Computed values

Task: estimate the r2SCAN+rVV10 result for CaCdBi2 (#129).
Answer: density 8.23 g cm⁻³, decomposition energy ΔE_d (compound minus competing phases) 2 meV/atom, cohesive energy (E_coh) 2.66 eV per atom and electronic DOS g(E_F) 0.23 per eV per atom

Task: estimate the DFT-r2SCAN result for AlSiSe3 (P-31m).
Answer: density 4.05 g cm⁻³, decomposition energy ΔE_d (compound minus competing phases) 15 meV/atom and cohesive energy (E_coh) 3.89 eV per atom

Q: What does DFT-r2SCAN give for a (21-31)-oriented NdMgHg surface (#189)?
A: The specific surface energy is 1.0 J/m².

Q: What does DFT-r2SCAN give for Pb3SnTe4 (P4/mmm) (remark: without spin-orbit coupling)?
A: The theoretical band gap is 0.6 eV.

Task: estimate the DFT-r2SCAN result for a (10-11)-oriented CeRu3B2 surface (#191).
Answer: work function Φ 3.9 eV

Q: What does DFT-r2SCAN give for ZrNi5B2 (#71)?
A: The ΔE_f is -0.5 eV per atom.

Q: What does band alignment in G0W0 (on r2SCAN's bands) give for the (100) surface of PrGaO3 (Pnma) (remark: about 0.7 eV less on a face of like energy; 4f levels left out)?
A: The G₀W₀ ionisation potential (IP) is 8.16 eV, the electron affinity from one-shot GW is 2.09 eV, the hole barrier height Φ_h from rutile-phase TiO2 (G0W0) is -0.01 eV and the minimum band offset relative to rutile TiO2 (G0W0) is -0.01 eV.

Q: What does r2SCAN+rVV10 give for the (100) surface of CaPbCl4 (C2/m)?
A: The specific surface energy is 0.1 J/m².

Task: estimate the r2SCAN, against HSE06's band edges result for the Sn_Sc defect in wolframite-type scandium niobate (#13).
Answer: donor ionisation energy (E_C − E_D) 0.80 eV, acceptor energy level E_A measured from the top of the valence band 4.33 eV and ionisation energy of the defect's deepest level with respect to the closer band edge 0.80 eV

Task: estimate the DFT-r2SCAN result for a (211)-oriented La3Ni6Ga2 surface (#229) (spin-restricted).
Answer: work function Φ 2.6 eV

Q: What does a hybrid's calculation of manganese's light (HSE06 ΔSCF on r2SCAN+U's structure, scaled to measurement) give for CaSbF5 (Cc)?
A: The Mn²⁺ emission energy is 2.125 eV.

Q: What does DFT-HSE06 give for LiInSi2O6 (C2/c)?
A: The theoretical minimum direct band gap is 5.82 eV, the theoretical SOC-corrected band gap is 5.68 eV, the density is 4.02 g cm⁻³ and the decomposition energy ΔE_d (compound minus competing phases) is 5 meV/atom.

Q: What does BEEF-vdW, on RPBE's structures give for the (110) surface of Zr2TcRu (Fm-3m)?
A: The E_ads(H) from BEEF-vdW is -0.94 eV.

Task: estimate the r2SCAN+rVV10 result for Mn2NbS6 (#162).
Answer: ΔE_f -0.9 eV per atom

Task: estimate the DFT-r2SCAN result for Ta3Al2N (#213).
Answer: E_ad of H using r²SCAN -1.38 eV

Q: What does DFT-r2SCAN give for the (101) surface of Cd11Pt(CN2)12 (C2/m)?
A: The specific surface energy is 0.4 J/m².